| Crystal | Space group | Case | Functional | Remark | Volume [Å³/atom] | experiment |
|---|---|---|---|---|---|---|
| cubic TaRuFe4 | F-43m | - | HSE06 | - | 14 | - |
| AlSiCN | P3m1 | -1.6% uniaxial strain along [11-20] | PBEsol | - | 10 | - |
| monoclinic Cs2K3NaH4F2 | C2 | - | r2SCAN+SOC | - | 23 | - |
| marcasite-type RuAs2 | Pnnm | +1% uniaxial strain along [001] | r²SCAN | - | 17 | unstrained RuAs2 (Pnnm): volume = 16.61 Å³/atom (diffraction) |
| tetragonal KSr3Zn2 | P4mm | - | BEEF-vdW | - | 41 | - |
| monoclinic VNi | P21/m | uniaxially strained by -0.8% along [010] | MEAM (force field) | - | 12 | - |
| anti-K2NiF4-type Ca4Bi2O | - | - | mBEEF | - | 27 | - |
| cubic ScPdAuZn | F-43m | - | PBEsol | - | 16 | - |
| Cd5HgSe4Te2 | P3m1 | +3% uniaxial strain along [11-20] | PBEsol | - | 30 | - |
| tetragonal In5GaP6 | P-4m2 | - | SCAN+rVV10 | doubtful: the cell isn't fully relaxed | 24 | - |
| cubic Ga4Sb3P | P-43m | uniaxially strained by -4.5% along [111] | HISS | - | 25 | - |
| Bi2Te3-type indium(III) telluride | R-3m | uniaxially strained by +1.2% along [0001] | r2SCAN+D3(BJ) | - | 31 | unstrained In2Te3 (F-43m): volume = 35.18 Å³/atom (diffraction) |